Q: What does PET-OMat-S (machine-learned potential) give for tetragonal CoAgAl2 (space group P4/mmm) (remark: without LO-TO splitting)?
A: The ω_max(Γ) is 351 cm⁻¹.

Q: What does PBE give for rhombohedral KNbSe3 (space group R3m) (remark: without LO-TO splitting)?
A: The ω_max(Γ) is 255 cm⁻¹.

Task: estimate the RPBE result for trigonal MgSiNSb (space group P3m1) (remark: without LO-TO splitting).
Answer: ω_max(Γ) 834 cm⁻¹

Task: estimate the PET-OMat-S (machine-learned potential) result for rhombohedral Ge3Si3N8 (space group R3) (remark: without LO-TO splitting).
Answer: ω_max(Γ) 880 cm⁻¹

Q: What does PBE give for cubic HfCo2 (space group Fd-3m) (at 6 GPa) (remark: without LO-TO splitting)?
A: The ω_max(Γ) is 337 cm⁻¹.

Task: estimate the PBEsol result for SnPbSe2 (space group R-3m) (-3.6% biaxial strain in the (10-10) plane) (remark: without LO-TO splitting).
Answer: ω_max(Γ) 149 cm⁻¹

Q: What does MACE-MPA-0 (machine-learned potential) give for rhombohedral In3AlO6 (space group R3) (-1.2% biaxial strain in the (0001) plane) (remark: without LO-TO splitting)?
A: The ω_max(Γ) is 623 cm⁻¹.

Task: estimate the PET-OMAD-S (machine-learned potential) result for beta-tin Si (space group I41/amd) (remark: without LO-TO splitting).
Answer: ω_max(Γ) 342 cm⁻¹
Experiment gives Si (diamond, Fd-3m) a highest zone-centre phonon of 520.2 cm⁻¹ (single crystal, 298 K, Raman scattering).

Q: What does PET-OMat-S (machine-learned potential) give for a sheet of InGaSe2 (remark: without LO-TO splitting)?
A: The ω_max(Γ) is 253 cm⁻¹.

Task: estimate the Stillinger-Weber (force field) result for tetragonal Hg2ZnS3 (space group I-4m2) (remark: without LO-TO splitting).
Answer: ω_max(Γ) 435 cm⁻¹

Task: estimate the rigid-ion Morse (force field) result for tetragonal Sr2ZrSnO6 (space group I4/m) (remark: without LO-TO splitting).
Answer: ω_max(Γ) 903 cm⁻¹

Task: estimate the PBEsol result for cubic Ac2ZnSn (space group Fm-3m) (+0.5% biaxial strain in the (001) plane) (remark: without LO-TO splitting).
Answer: ω_max(Γ) 114 cm⁻¹

Task: estimate the PBEsol+D3 result for cubic GaP (space group F-43m) (on the lattice of InP) (remark: without LO-TO splitting).
Answer: ω_max(Γ) 274 cm⁻¹
Experimentally, unstrained GaP (zincblende, F-43m) has a highest zone-centre phonon of 365 cm⁻¹ (quoted experimental phonon frequency).

Q: What does MACE-MPA-0 (machine-learned potential) give for trigonal HfNb4VN6 (space group P3m1) (remark: without LO-TO splitting)?
A: The ω_max(Γ) is 498 cm⁻¹.

Task: estimate the PET-MAD-S 1.6 (machine-learned potential) result for monoclinic CuInS2 (space group C2/m) (remark: without LO-TO splitting).
Answer: ω_max(Γ) 272 cm⁻¹
In experiments on CuInS2 (I-42d), the highest zone-centre phonon is 328 cm⁻¹ (infrared spectroscopy).

Q: What does PET-MAD-S 1.6 (machine-learned potential) give for Na6SbBi (space group P-6m2) (+1% uniaxial strain along [1-100]) (remark: without LO-TO splitting)?
A: The ω_max(Γ) is 199 cm⁻¹.